First-principles data

With HSE06 hybrid DFT, we obtain for ScNbO4 (space group Pmn21) (-3% uniaxial strain along [001]) a calculated smallest direct gap of 3.800 eV. Experimentally, ScNbO4 (P2/c) has an optical gap of 4.8 eV (from a fit with excitons, not a Tauc plot, at room temperature, by diffuse reflectance, on a powder).